## Hg3Cs2Se4 (Ibam)
G0W0 with spin-orbit coupling results
calculated electronic band gap: 2.6 eV
measured: optical gap 2.1 eV (at an unstated temperature)

## Al2CuAgSe4 (I-42m)
HSE06 hybrid DFT results
calculated electronic band gap: 1.8 eV

## α-TiNBr (Pmmn)
HSE06 hybrid DFT results
calculated electronic band gap: 1.6 eV

## Ba2GeSe4 (Pnma)
HSE06 hybrid DFT results
calculated electronic band gap: 2.2 eV

## TlSb (C2/m)
HSE06 hybrid DFT results
calculated electronic band gap: 0.0 eV

## LiAg3O2 (Ibam)
an optimally tuned hybrid with spin-orbit coupling results
calculated electronic band gap: 1.8 eV

## GaSb7P8O32 (Cm)
G0W0 with spin-orbit coupling results
calculated electronic band gap: 6.0 eV

## LiZr2N3 (Cmcm)
HSE06 hybrid DFT results
calculated electronic band gap: 1.4 eV

## Al2CaO4 (P21)
HSE06 hybrid DFT results
calculated electronic band gap: 6.0 eV

## α-W2La2O9
HSE06 hybrid DFT results
calculated electronic band gap: 4.5 eV

## PbSnO4 (P2/c)
r2SCAN meta-GGA results
calculated electronic band gap: 0.5 eV

## Ti2Ga2O7 (P2/m)
HSE06 hybrid DFT results
calculated electronic band gap: 3.9 eV

## PbSnTeSe (R3m)
r²SCAN+rVV10 results
calculated electronic band gap: 0.3 eV

## SnBe16Ge15As32 (P-4)
r²SCANh results
calculated electronic band gap: 1.4 eV

## BiSb3Te3S3 (Cm)
HSE06 hybrid DFT results
calculated electronic band gap: 0.6 eV

## Nb2O13Se4 (Pc)
DD-r²SCANH with spin-orbit coupling results
calculated electronic band gap: 4.5 eV